Computed values

PET-OMat-S (machine-learned potential) gives InAuNiSn (space group P3m1) a lowest optical phonon at the zone centre (negative if imaginary) of 91.49 cm⁻¹.
PET-OMat-S (machine-learned potential) gives Cu$_2$PbO$_2$ (space group C2/c) (biaxially strained by -0.75% in the (001) plane) a volume of 15.4 Å³ per atom. In experiments on unstrained Cu2PbO2 (C2/c), the volume is 15.08 Å³/atom (diffraction).
PET-OMat-S (machine-learned potential) gives ordered In$_{0.2}$Ga$_{0.8}$Bi (space group R3m) an elastic constant C44 of 14.74 GPa, a Poisson's ratio (Hill average) of 0.295, a longitudinal speed of sound in a polycrystal of 2.890 km/s, a transverse speed of sound in a polycrystal of 1.559 km/s and an elastic Debye temperature of 158.1 K.
DFT-PBE gives niobium monophosphide (space group I4$_1$md) (biaxially strained by -0.8% in the (001) plane) (remark: without LO-TO splitting) a highest zone-center phonon frequency of 384 cm⁻¹. When unstrained NbP (I41md) is measured, the highest zone-centre phonon is 391 cm⁻¹ (single crystal, Raman at room temperature).